Simulation summary

Measurements on Ba3Nb2O8 (R-3m) find a volume of 17.29 Å³/atom (diffraction). We ran r²SCAN+rVV10 on palmierite-type Ba3Nb2O8 in R-3m and found that its volume is 17.1 Å3/atom.
We ran PBEsol+D3(BJ) on Ga4P3Sb in P-43m and found that its volume is 21.8 Å3/atom.
We ran HSE06 hybrid DFT on Mg₆SO₃Se₂ in P1, triclinic and found that its volume is 17.3 Å3/atom.
We ran r2SCAN meta-GGA on YRuIr in Imma, orthorhombic (-3% biaxial strain in the (001) plane) and found that its volume is 17.4 Å3/atom.
We ran DFT (PBEsol) on Mo₅Ru₃ in P4/mmm, tetragonal and found that its volume is 14.8 Å3/atom.
When WNb₅C₆ in P6̄m2, hexagonal is calculated with optB88-vdW, the volume is 11.5 Å3/atom.
When ordered Ga₀.₅Al₀.₂₅In₀.₂₅As₀.₇₅Sb₀.₂₅ in Cm, monoclinic (+2% biaxial strain in the (100) plane) is calculated with PET-OMat-S (machine-learned potential), the volume is 27.4 Å3/atom.
When Sn2Pt2S3Se5 in Pm is calculated with optPBE-vdW, the volume is 24.5 Å3/atom.
In the lab, GeO2 (P42/mnm) shows a volume of 9.21 Å³/atom (diffraction). We ran HSE06 hybrid DFT on GeO₂ in Pnma, orthorhombic and found that its volume is 10.1 Å3/atom.
When BaIrRhC₂ in I4̄m2, tetragonal is calculated with r2SCAN meta-GGA, the volume is 16.1 Å3/atom.
We ran DFT (PBEsol) on SbTeO in I4/mmm, tetragonal and found that its volume is 21.7 Å3/atom.
We ran rev-vdW-DF2 on ZrVS₃Se in P3m1, trigonal and found that its volume is 20.5 Å3/atom.
We ran r²SCAN+rVV10 on InBN2 in P-4m2 (-0.75% biaxial strain in the (110) plane) and found that its volume is 9.9 Å3/atom.
When Cs3RbCa4As2Sb2 in I4mm is calculated with r2SCAN meta-GGA, the volume is 39.8 Å3/atom.
When In3GaAlN5 in R3m (-1.5% biaxial strain in the (10-10) plane) is calculated with PET-OMat-S (machine-learned potential), the volume is 13.8 Å3/atom.
We ran HSE06 hybrid DFT on Ir4Sb4Se3S in R3 and found that its volume is 19.4 Å3/atom.